Calculated properties

Mn2Be2Al (I4/mmm) by r2SCAN meta-GGA => maximum local magnetic moment 3.35 Bohr magnetons, saturation magnetic polarisation J$_{s}$ 0.00 T, abs((N_↑ − N_↓)/(N_↑ + N_↓)) at E$_{F}$ 0.0 %, energy gain of the FM state over the most stable alternative spin configuration -141 meV per magnetic atom
Cs$_{2}$NaAlP$_{2}$ (Ibam) by HSE06 hybrid DFT => calculated band gap E$_{g}$ 2.3 eV
CdNiTc$_{2}$O$_{6}$ (R3) by r2SCAN+U => formation energy from the elements -1.5 eV atom⁻¹
CsKSe (Pnma) by DFT (PBE) => net magnetic moment μ 0.0 μB/atom
Mn$_{3}$Cu$_{3}$GeAs$_{2}$ (P$\bar{6}$2m) by r2SCAN meta-GGA => formation energy from the elements -0.2 eV atom⁻¹
Rb2VOCl4 (P4mm) by r2SCAN+U (remark: the magnetic order is undecided) => maximum local magnetic moment 0.72 Bohr magnetons, saturation magnetic polarisation J$_{s}$ 0.05 T, energy gain of the FM state over the most stable alternative spin configuration 0.0 meV per magnetic atom
rubidium indium molybdate (P$\bar{3}$) by r2SCAN meta-GGA => average volume per atom 19 Å³/atom; vs expt.: RbInMo2O8 (P-3m1): volume 18.62 Å³/atom (diffraction)
NpZn2 (P6/mmm) by r2SCAN meta-GGA => density 11.08 g/cm³, ΔE vs. competing phases -62 meV/atom, atomisation energy per atom 2.69 eV atom⁻¹, density of states at the Fermi level 0.33 per eV per atom
CsPd$_{3}$TlPb$_{4}$ (P3m1) by r2SCAN meta-GGA => net magnetic moment μ 0.0 μB/atom
half-Heusler MnCoSb by r2SCAN meta-GGA => density 7.84 g/cm³, atomisation energy per atom 3.64 eV atom⁻¹, density of states at the Fermi level 0.676 per eV per atom
RuAl$_{2}$ (P6$_{4}$22) by DFT (PBE) => average volume per atom 14 Å³/atom
LiTiAl$_{2}$ (P4/mmm) by r2SCAN meta-GGA => calculated band gap E$_{g}$ 0.0 eV